Computed values

BaSiF₆ (No. 225) by r2SCAN meta-GGA → volume 20.0 Å³/atom [measured: BaSiF6 (R-3m): volume = 13.08 Å³/atom (diffraction)]
LiBaOH (P4/nmm) by DD-RSH-CAM → calculated smallest direct gap 4.258 eV
InBiF₆ (No. 148) by PET-MAD-S 1.6 (machine-learned potential) (remark: doubtful: it relaxed to a cell whose proportions differ from the given one's by over 8%) → lowest optical phonon at the zone centre (negative if imaginary) 74.14 cm⁻¹
NbNi₂PO₇ (No. 8) by r2SCAN meta-GGA (remark: not the ground state; doubtful) → hole mass (harmonic mean over directions) 6.575 m_e
ZnSbO₂F (No. 11) by DFT-LDA → electron effective mass 0.70 m_e
Al₂Mo₃Nb₃C₄ (No. 156) by DFT (PBEsol) → density of states within about 0.4 eV of the Fermi level 0.562 states/eV per atom, shear modulus (Hill average) 124.7 GPa, Young's modulus (Hill average) 315.1 GPa, elastic constant C11 373.8 GPa, elastic constant C12 153.9 GPa, elastic constant C13 143.9 GPa
Al₄In₃As₇ (No. 160) by BLYP → hole mass (harmonic mean over directions) 0.132 m_e
Cu₄Hg (No. 87), under uniaxial strain of -1% in the [110] direction by optB88-vdW → density of states within about 0.2 eV of the Fermi level 0.272 states/eV per atom
LiAg₂AsSe₄ (No. 82) by HSE06 hybrid DFT → calculated band gap 1.43 eV
PbCa₂SrTeSe₃ (No. 6) by evGW0@r²SCAN → calculated smallest direct gap 3.347 eV
AgCaSb (No. 216) by PET-OMAD-S (machine-learned potential) → volume 25.3 Å³/atom [measured: AgCaSb (Pnma): volume = 24.75 Å³/atom (diffraction)]
BiMg₂Ca₄AsSb₂ (No. 6) by DFT (PBEsol) → bulk modulus 39 GPa